Calculated properties

LDA predicts that orthorhombic ordered Ge0.5Si0.5O2 (Cmmm) (-1.2% [100] uniaxial strain) has a calculated band gap of 2.7 eV. PBEsol gives monoclinic Li2CuTeS3I (Cm) (+2% (010) biaxial strain) a hole mass (harmonic mean over directions) of 0.731 m_e. LAK gives trigonal LaLu2ScO6 (P3m1) a calculated smallest direct gap of 4.384 eV. PBEsol gives monoclinic SnSi2O6 (C2/c) (remark: doubtful) a hole mass (harmonic mean over directions) of 3.581 m_e. PBE gives Al2NP (R3m) (-2.25% uniaxial strain along [0001], other dimensions held) a lowest optical phonon at the zone centre (negative if imaginary) of 147.1 cm⁻¹. PBEsol predicts that tetragonal ZrVN2 (P4/mmm) (at the lattice parameters of ZrTiN2) has a density of states within about 0.2 eV of the Fermi level of 0.783 states/eV per atom, a mean Fermi velocity of 3.484 10⁵ m/s, a spin polarisation near the Fermi level of 48.89 % and a largest spin moment on one atom of 1.205 μB. PBE gives fluorite-type magnesium fluoride a volume of 10 Å³/atom. Measurements on MgF2 (P42/mnm) find a volume of 10.88 Å³/atom (diffraction). EAM (force field) gives monoclinic Ni5Au2 (C2/m) a lowest optical phonon at the zone centre (negative if imaginary) of 72.48 cm⁻¹. r²SCAN+D3(BJ) gives rhombohedral CuGaSn2O6 (R3) (remark: doubtful) a density of states within about 0.2 eV of the Fermi level of 0.167 states/eV per atom. PBEsol gives tetragonal SbSe3 (P4/mmm) a density of states within about 0.2 eV of the Fermi level of 0.557 states/eV per atom. SevenNet-0 (machine-learned potential) predicts that tetragonal La3Si2N3O4 (I-4m2) has a bulk modulus of 177 GPa. MACE-MPA-0 (machine-learned potential) predicts that trigonal Hf5NbC2N4 (P-3m1) has a bulk modulus of 280 GPa. PBE+D3(BJ) predicts that defect chalcopyrite mercury thiogallate (I-4) has a calculated smallest direct gap of 1.520 eV. In the lab, it shows a smallest direct gap of 2.84 eV (thiogallate, 300 K, optical). PET-OMat-S+D3(BJ) (machine-learned potential) gives zinc-blende ZnS a volume of 19 Å³/atom. In experiments on ZnS (F-43m), the volume is 19.09 Å³/atom (diffraction). r²SCAN+D3(BJ)-ATM predicts that monoclinic aluminum chloride (C2/m) has a lowest optical phonon at the zone centre (negative if imaginary) of 119.0 cm⁻¹, a mean electronic relative permittivity of 2.950 and a long-wavelength refractive index (mean over directions) of 1.718. Measurements on it find a refractive index of 1.56 (at 589 nm). PBE predicts that zinc-blende ZnO (under +3.6% shear between [001] and [110]) has a calculated band gap of 0.7 eV. In experiments on unstrained ZnO (zinc blende, F-43m), the band gap is 3.27 eV. PBEsol predicts that orthorhombic copper germanium selenide (+1% (001) biaxial strain) has a volume of 21 Å³/atom. Experimentally, unstrained Cu2GeSe3 (Cc) has a volume of 21.48 Å³/atom (293 K, diffraction). SevenNet-l3i5 (machine-learned potential) gives hexagonal YGaTl (P-62m) (remark: without LO-TO splitting) a highest zone-center phonon of 158 cm-1. LDA gives an atomically thin sheet of GeTaVS6 an electron affinity of 5.6 eV. PBE0@PBE predicts that an atomically thin sheet of calcium hydride iodide (at the lattice parameters of CaHBr) has a calculated smallest direct gap of 5.685 eV. LDA predicts that monoclinic Sn3ZnO4 (C2/m) has a volume of 17 Å³/atom. rVV10 predicts that trigonal ordered W0.25Mo0.75Se0.5Te1.5 (P3m1) has a calculated band gap of 0.2 eV. PBE gives tetragonal GST124 (I-4m2) a density of 6.095 g/cm³, a mean distance to the nearest neighbour of 3.021 Å, a lattice constant a of 6.101 Å, a lattice constant c of 12.10 Å and a mean distance from the Sb site to its 6 nearest neighbours of 3.058 Å. Measurements on GeSb2Te4 (stable, layered, R-3m) find a density of 6.467 g/cm³ (calculated from lattice parameters). GW (G0W0 from PBEsol) predicts that trigonal ordered Sn0.25Si0.75C (P3m1) (+0.75% (0001) biaxial strain) has a calculated band gap of 1.8 eV. PBE predicts that orthorhombic ordered Hf0.25Ti0.75Si (Pmn21) (Pmn21-ordered, unlike-pair fraction 40%) has a formation energy of -0.8 eV/atom. MACE-MPA-0 (machine-learned potential) predicts that hexagonal Ge3C (P-6m2) has an elastic constant C44 of 25.86 GPa. PW91 predicts that trigonal ordered CdSe0.25Te0.75 (P3m1) (-1% (0001) biaxial strain) has a hole mass (harmonic mean over directions) of 0.132 m_e. PBE+D4 predicts that rhombohedral K2Li2AsBr (R3m) (under 2 GPa pressure) has a volume of 30 Å³/atom. MACE-MPA-0 (machine-learned potential) gives orthorhombic Cd6S3SeTe2 (Pmm2) a shear modulus (Hill average) of 13.79 GPa, a Young's modulus (Hill average) of 37.32 GPa, a Poisson's ratio (Hill average) of 0.353, a longitudinal speed of sound in a polycrystal of 3.461 km/s, a transverse speed of sound in a polycrystal of 1.648 km/s and an elastic Debye temperature of 177.4 K. PET-OMat-S (machine-learned potential) predicts that monoclinic TlGaSTe (Pm) (remark: doubtful: it relaxed to a cell whose proportions differ from the given one's by over 8%) has a bulk modulus of 14 GPa. PBEsol gives monoclinic ZrSn2N4 (Pm) a calculated smallest direct gap of 0.766 eV. r2SCAN gives ThGa (Pnma) a volume of 26 Å³/atom. Experiment gives ThGa (Pnma) a volume of 25.58 Å³/atom (diffraction).